Computed values

Within HSE06@PBE, a sheet of Bi2Te2Se (R3m) (2 layers) is found to have a calculated E_g of 0.9 eV. In experiments on Bi2Te2Se (R-3m), the band gap is 0.3 eV (n-type). Within revTPSS, Li2NaHg (Fm-3m) is found to have a calculated E_g of 0.0 eV. Within HSE06 hybrid DFT, a (101̄0) slab of Sc₂AlN₃ (film thickness ~8 Å, {211}-oriented with respect to the parent cubic axes, Y in place of the outermost Sc) is found to have a calculated E_g of 1.1 eV. A two-dimensional crystal of monoclinic Mo₂S₃Se (Cm, no. 8) (2-layer-thick film) was studied in HSE06@PBE, where its calculated E_g equals 1.5 eV. As measured, Mo2S3Se (alloy, P63/mmc) has an optical gap of 1.79 eV (1 layer, photoluminescence). Within GGA-PBEsol, the (11-20) surface of Sc2CO (P-6m2) (7.5 Å film) is found to have a calculated E_g of 0.3 eV. Within vdW-DF-cx, a two-dimensional crystal of monoclinic PtPdTe₂Se₂ (Pm, no. 6) (2-layer-thick film) is found to have a calculated E_g of 0.0 eV. Within r2SCAN meta-GGA, rhombohedral CdZnTe₂ (R3m, no. 160) is found to have a calculated E_g of 1.1 eV. Within r2SCAN meta-GGA, GaAlSb2 (Cm) is found to have a calculated E_g of 0.5 eV. triclinic InGa₃N₄ (P1, no. 1) was studied in GGA-PBEsol (remark: doubtful: it relaxed to a cell whose proportions differ from the given one's by over 8%), where its calculated E_g equals 1.0 eV. Measurements on InGa3N4 (alloy, P63mc) find a band gap of 2.55 eV (film, 105 nm, 295 K, optical transmission). A (112̄0)-oriented surface of Ti₂CSn MAX phase (4.8 Å thick layer) was studied in r2SCAN meta-GGA, where its calculated E_g equals 0.0 eV. The (010) surface of TaVH (Fdd2) (4.5 Å film) was studied in r²SCAN+rVV10, where its calculated E_g equals 0.0 eV. A (110) film of AuPt (about 8 Å thick, with Li for the outermost Au) was studied in GGA-PBEsol, where its calculated E_g equals 0.0 eV. Within PW91, arsenopyrite iron arsenic sulfide is found to have a calculated E_g of 0.8 eV. In experiments on FeAsS (P21/c), the band gap is 0.78 eV. orthorhombic W₂Se₃Te (Pmn2₁, no. 31) was studied in HSE06@PBE, where its calculated E_g equals 1.3 eV. Within HSE06@PBE, a two-dimensional crystal of antimony telluride is found to have a calculated E_g of 1.1 eV. Within GGA-PBEsol, BaSr2Zr2SnO9 (Cmmm) is found to have a calculated E_g of 3.6 eV.